## ordered BeZnS₁.₂₅Se₀.₇₅ (R3m)
PBEsol results
εs: 8.5

## AgAlGeSe₃S (P1)
r²SCAN results
εs: 9.1

## Na₃Sc₂AlSb₃H₃ (R3)
PBEsol results
remark: doubtful
εs: 30.8

## SrIn₂Se₄ (I422)
r²SCAN results
εs: 12.7

## ScCuSnS3 (Ama2)
PBEsol results
remark: doubtful
εs: 63.2

## ordered NaBeAs₀.₇₅P₀.₂₅ (Imm2)
r²SCAN results
εs: 10.8

## NaSc₂BiO₆ (R3)
r²SCAN results
εs: 14.1

## SrCdOSe (P6₃mc), fixed BaCdOSe cell
r²SCAN results
εs: 13.7

## Si₂SeS₂ (Cc), fixed Ge₂SeS₂ cell
PBEsol results
εs: 8.0

## Mg₂GaPN₄ (Pmn2₁), (001) in-plane biaxial strain of +1.6%
r2SCAN+D3(BJ) results
εs: 9.0

## Li2CaBr4 (C2/m)
r²SCAN results
εs: 5.6

## BaIn₂O₄ (Fd-3m), at 6 GPa
PBEsol results
εs: 10.3

## Fr₂Ga₂As₂O (C2/m)
r2SCAN+D3(BJ) results
remark: doubtful
εs: 11.6

## CaHfN₂ (I-42d)
PBEsol results
εs: 11.8

## ordered Mg₀.₂₅Zn₀.₅Cd₀.₂₅Te (Pm)
r²SCAN results
εs: 9.9

## layered perovskite Sr₂TiO₄, shear strain of +3% between the [100] and [001] directions
PBEsol results
εs: 63.4
observed: unstrained Sr2TiO4 (Ruddlesden-Popper n=1, I4/mmm): static permittivity 37.4 (ceramic, 300 K, dielectric measurement)